Simulation summary

[HSE06] Ba3Hf2O7 (I4/mmm): theoretical Eg (direct) = 5.29 eV, theoretical band-gap energy (incl. SOC) = 5.17 eV
[HSE06] SrHgSiSe4 (Ama2): theoretical Eg (direct) = 2.52 eV
[HSE06] CrSnSbO6 (P4_2nm): theoretical Eg (direct) = 3.84 eV, density ρ = 6.43 g/cm^3, energy relative to competing phases = -10 meV atom⁻¹
[HSE06] C12F12 (P6_3/m): theoretical Eg (direct) = 5.78 eV
[HSE06] h-boron nitride: theoretical Eg (direct) = 6.02 eV [experiment: BN (hexagonal layered, P63/mmc): smallest direct gap = 6.36 eV (film, 300 K, photocurrent excitation spectroscopy)]
[HSE06] InNb3O9 (P2_1): theoretical Eg (direct) = 4.59 eV, theoretical band-gap energy (incl. SOC) = 4.48 eV, density ρ = 5.60 g/cm^3, energy relative to competing phases = 68 meV atom⁻¹
[HSE06] Rb2PbO2 (P-1): theoretical Eg (direct) = 2.71 eV
[HSE06] scandium(III) chloride (ScCl3) (R-3): theoretical Eg (direct) = 5.35 eV